DFT results

Li₃BiF₆ (P-1, #2) by hybrid DFT (HSE06) -> calculated Eg (direct) 6.75 eV
TlF (Fm-3m) by r2SCAN+rVV10 -> formation energy from the elements -1.82 eV per atom [observed: formation enthalpy = -326 kJ/mol (NaCl type)]
AgSc2S3Cl (P3m1) by r2SCAN+rVV10 -> formation energy from the elements -1.73 eV per atom
Cs₂Li₂TiTe₄ (Ibam, #72) by DFT (PBE) -> formation energy from the elements -1.00 eV per atom
Zr₂Ga (I4/mcm, #140) by DFT (PBE) -> bulk modulus B0 108 GPa
LiB₂O₂N (I-4m2, #119) by DFT (r2SCAN) -> calculated band-gap energy 5.85 eV
cubic Laves phase ScCo₂ by DFT (r2SCAN) -> formation energy from the elements -0.28 eV per atom [observed: formation enthalpy = -97.49 kJ/mol (powder, direct synthesis calorimetry)]
La₂Pt₃Pb₂Bi₂ (P3m1, #156) by hybrid DFT (HSE06) -> calculated band-gap energy 0.00 eV
Co₂HfSi (P6₃/mmc, #194) by DFT (r2SCAN) -> max. atomic moment 0.76 μB, spontaneous magnetization 0.00 T, magnitude of the spin polarization at the Fermi level 0.0 %
SnNb₃S₆ (P-31m, #162) by DFT (r2SCAN) -> volume 20.1 Å3/atom
Fe2NbVO6 (R3) by DFT (r2SCAN) -> volume 10.6 Å3/atom
BaCo₂S₃ (Cmcm, #63) by hybrid DFT (HSE06) -> calculated Eg (direct) 2.49 eV
Na₅B₃O₆(C₂O₄) (P-1, #2) by hybrid DFT (HSE06) -> calculated band-gap energy 5.49 eV
B2 MgAg (Pm-3m, #221) by DFT (PBE) -> bulk modulus B0 64 GPa [observed: bulk modulus = 66.2 GPa (beta', single crystal, 250 K, from single-crystal elastic constants)]
ZrTlGeTe (P4/nmm, #129) by DFT (r2SCAN) -> magnetization M 0.00 μ_B/atom
CuGaI4 (I-4) by DFT (r2SCAN) -> bulk modulus B0 9 GPa